Computed values

According to r²SCAN-L, hexagonal LuAgPb (P63mc, #186) has a density of states within about 0.2 eV of the Fermi level of 0.156 states/eV per atom.

According to HSE, orthorhombic ordered In0.25Al0.75Sb0.25As0.75 (Pmm2, #25) has a computed smallest direct gap of 1.472 eV.

At the vdW-DF level, orthorhombic Ti2BiSb3 (Fmm2, #42) (-0.5% biaxial strain parallel to (001)) shows a volume of 24.3 Å³ per atom.

Measurements on C3H9In (P42/n) find a volume of 10.27 Å³/atom (100 K, diffraction). At the rVV10 level, tetragonal C3H9In (P42/n, #86) shows a volume of 9.9 Å³ per atom.